Task: estimate the r2SCAN result for VPt₁₄Zn (space group P4/mmm).
Answer: unit-cell parameter a 5.507 Å and c-axis lattice parameter 7.907 Å

Q: What does r2SCAN give for a gold-for-magnesium substitution (AuMg) in MgLaNO (space group Pmc2₁) (1 out of 8)?
A: The unit-cell parameter a is 4.042 Å, the b-axis length is 6.229 Å, the c-axis lattice parameter is 5.291 Å, the average of the 4 shortest interatomic distances from the doping site is 2.609 Å and the relative change in mean atomic volume is 1.546 %.

Q: What does r2SCAN give for an antimony-for-tin substitution (SbSn) (next to 11 Ag and 1 Sn) in Ag₈Sn₃ (space group C2/m) (1 out of 9)?
A: The unit-cell parameter a is 9.452 Å, the b-axis length is 4.274 Å, the c-axis lattice parameter is 10.76 Å, the average of the 12 shortest interatomic distances from the doping site is 3.043 Å and the relative change in mean atomic volume is 0.368 %.

Task: estimate the PBEsol result for a tellurium-for-arsenic substitution (TeAs) in SbAs₂Se₆ (space group C2/c) (1 out of 8).
Answer: unit-cell parameter a 13.91 Å, b-axis length 10.40 Å, c-axis lattice parameter 6.903 Å, average of the 6 shortest interatomic distances from the doping site 2.848 Å and relative change in mean atomic volume 1.742 %

Task: estimate the r2SCAN result for an arsenic-for-silicon substitution (As_{Si}) (site 1 of 5) in VMo₄Si₁₀ (space group I4/mmm) (x_As = 10%).
Answer: unit-cell parameter a 3.205 Å, c-axis lattice parameter 39.13 Å, average of the 10 shortest interatomic distances from the doping site 2.636 Å and relative change in mean atomic volume 1.477 %

As measured, TlCuHfSe3 (Cmcm) has a = 3.831, b = 14.409, c = 10.124 Å (single crystal, single-crystal X-ray diffraction, on the paper's own axes).
Q: What does r2SCAN give for TlCuHfSe₃ (space group Cmcm)?
A: The unit-cell parameter a is 3.849 Å, the b-axis length is 14.70 Å and the c-axis lattice parameter is 10.14 Å.

Task: estimate the r²SCAN+D3(BJ) result for Zr₃Se₂Te₄ (space group P3̄m1).
Answer: unit-cell parameter a 3.906 Å and c-axis lattice parameter 19.70 Å

Task: estimate the HSE06 result for a tellurium-for-selenium substitution (TeSe) in stannite Ag₂CdSnSe₄ (1 out of 20).
Answer: unit-cell parameter a 6.040 Å, c-axis lattice parameter 12.52 Å, average of the 4 shortest interatomic distances from the doping site 2.778 Å and relative change in mean atomic volume 0.968 %